First-principles data

[rMS-RPBEl] 2H-aluminum nitride: cell volume per atom = 10.6 Å3/atom [lab value: volume = 10.43 Å³/atom (diffraction)]
[optB88-vdW] ZrHf2Ru3 [No. 123], in the unit cell of ZrTi2Ru3: electronic density of states near the Fermi level (within about 0.2 eV) = 0.265 states/eV per atom